Computed values

Calculations on CdSnTeO6 in P312 with DD-RSH-CAM yield a calculated lowest direct band-gap energy E_dir of 5.355 eV. Calculations on Zn3PBrI2 in Pm with PBEsol+D3(BJ) yield a calculated lowest direct band-gap energy E_dir of 1.816 eV. With DD-RSH-CAM, we obtain for MgGeP2O8 in C2/m a calculated lowest direct band-gap energy E_dir of 8.203 eV. With hybrid DFT (HSE06), we obtain for NaRhSe2 in R-3m (on the lattice of NaRhS2) a calculated lowest direct band-gap energy E_dir of 1.989 eV. With hybrid DFT (HSE06), we obtain for ZnV2O6 in C2 (+3.6% shear strain between [010] and [001]) a calculated lowest direct band-gap energy E_dir of 4.164 eV. As measured, unstrained ZnV2O6 (C2/m) has a smallest direct gap of 2.6 eV (powder, diffuse reflectance). With RS-DDH, we obtain for La2Hf2O7 in C2/m a calculated lowest direct band-gap energy E_dir of 6.678 eV. Calculations on InAl3P4 in Amm2 (at 1.5 GPa) with DSH yield a calculated lowest direct band-gap energy E_dir of 2.248 eV. Calculations on MgCd2HgS4 in I-42m (+1% biaxial strain in the (001) plane) with hybrid DFT (HSE06) yield a calculated lowest direct band-gap energy E_dir of 2.118 eV. With DSH+SOC, we obtain for MgCdZn2O4 in R3m a calculated lowest direct band-gap energy E_dir of 2.952 eV. Calculations on Sb2Se3 in P-3m1 with B3LYP yield a calculated lowest direct band-gap energy E_dir of 1.103 eV. In the lab, Sb2Se3 (Pnma) shows a smallest direct gap of 1.22 eV. With LDA (VWN), we obtain for Zn2Al2S2Se3 in P-3m1 a calculated lowest direct band-gap energy E_dir of 0.712 eV. With hybrid DFT (HSE06), we obtain for In2Ga5P3As4 in R3m a calculated lowest direct band-gap energy E_dir of 1.347 eV. With HISS, we obtain for chalcopyrite ZnSiN2 a calculated lowest direct band-gap energy E_dir of 5.488 eV, a directional harmonic mean hole mass ⟨1/mh*⟩⁻¹ of 1.107 m_0, a G_VRH of 138.8 GPa, a Young's modulus E in the Hill approximation of 347.2 GPa, a second-order elastic constant C11 of 355.2 GPa and a second-order elastic constant C12 of 156.4 GPa. With hybrid DFT (HSE06), we obtain for Cu2HgSiSeTe3 in Cm a calculated lowest direct band-gap energy E_dir of 0.826 eV. With DD-r2SCANH+SOC, we obtain for SrV2O6 in C2/m (on the lattice of BaV2O6) a calculated lowest direct band-gap energy E_dir of 6.005 eV. With r2SCAN+D4, we obtain for TlSiS3 in P-31m a calculated lowest direct band-gap energy E_dir of 1.155 eV. Calculations on AgCdIrH6 in F-43m with DFT (r2SCAN) yield a calculated lowest direct band-gap energy E_dir of 3.538 eV. With DD-r2SCANH, we obtain for Y4Te3SeS3 in C2 a calculated lowest direct band-gap energy E_dir of 2.470 eV. Calculations on B2NP in P3m1 with hybrid DFT (HSE06) yield a calculated lowest direct band-gap energy E_dir of 1.914 eV. Calculations on 1T-HfSe2 (-1.6% uniaxial strain along [11-20]) with PBE0 yield a calculated lowest direct band-gap energy E_dir of 2.810 eV. As measured, unstrained HfSe2 (1T, P-3m1) has a smallest direct gap of 2.02 eV (reflectivity). Calculations on In2GaP3 in I-4m2 with SCAN yield a calculated lowest direct band-gap energy E_dir of 1.136 eV. With HISS, we obtain for Be4SO3 in Amm2 (-2% biaxial strain in the (001) plane) a calculated lowest direct band-gap energy E_dir of 4.778 eV. With hybrid DFT (HSE06), we obtain for chalcopyrite MgSiP2 (-1.5% uniaxial strain along [001]) a calculated lowest direct band-gap energy E_dir of 1.917 eV. In the lab, unstrained MgSiP2 (chalcopyrite, I-42d) shows a band gap of 2.34 eV (UV-vis-NIR transmittance). With GW (G₀W₀@r2SCAN), we obtain for Sr2PbO4-type Cd2SnO4 (+1.2% biaxial strain in the (100) plane) a calculated lowest direct band-gap energy E_dir of 1.658 eV. With optB86b-vdW, we obtain for chalcopyrite BeSiN2 in I-42d (at 7.5 GPa) a calculated lowest direct band-gap energy E_dir of 3.638 eV. With hybrid DFT (HSE06), we obtain for CdZn4Se4Te in Imm2 a calculated lowest direct band-gap energy E_dir of 1.667 eV. Calculations on HgBeZn2S4 in R3m with DFT (LDA) yield a calculated lowest direct band-gap energy E_dir of 0.995 eV. With DD-RSH-CAM, we obtain for Sr3Ga3Ge2SbO14 in P321 (-1.5% biaxial strain in the (0001) plane) a calculated lowest direct band-gap energy E_dir of 7.314 eV. Calculations on Cu2CdGeSe3Te in Cm (+1% uniaxial strain along [010], other dimensions held) with r2SCANh yield a calculated lowest direct band-gap energy E_dir of 0.657 eV. With GW (G₀W₀@r2SCAN), we obtain for Ba2SiGeO6 in P21 a calculated lowest direct band-gap energy E_dir of 6.725 eV. With SOGGA11, we obtain for LiAg2SbS4 in I-4 (-1% uniaxial strain along [110]) a calculated lowest direct band-gap energy E_dir of 1.291 eV. With PBE0, we obtain for RbKMgH4 in I4mm (at 5 GPa) a calculated lowest direct band-gap energy E_dir of 5.609 eV.